Simulation summary

When 2H delafossite CuGaO₂ ((0001)-plane biaxial strain: +2%) is calculated with DFT-PBEsol, the cell volume per atom is 11.2 A^3/atom. When unstrained CuGaO2 (R-3m) is measured, the volume is 11.32 Å³/atom (diffraction).
When wurtzite-derived ZnSiN₂ is calculated with DFT-r2SCAN, the cell volume per atom is 10.3 A^3/atom.
When C15 MgZn2 (Fd-3m) is calculated with DFT-PBE, the cell volume per atom is 16.7 A^3/atom. Experiment gives MgZn2 (P63/mmc) a volume of 16.23 Å³/atom (diffraction).
We ran PBE+D3(BJ) on W₄SSe₇ (#6) and found that its cell volume per atom is 19.6 A^3/atom.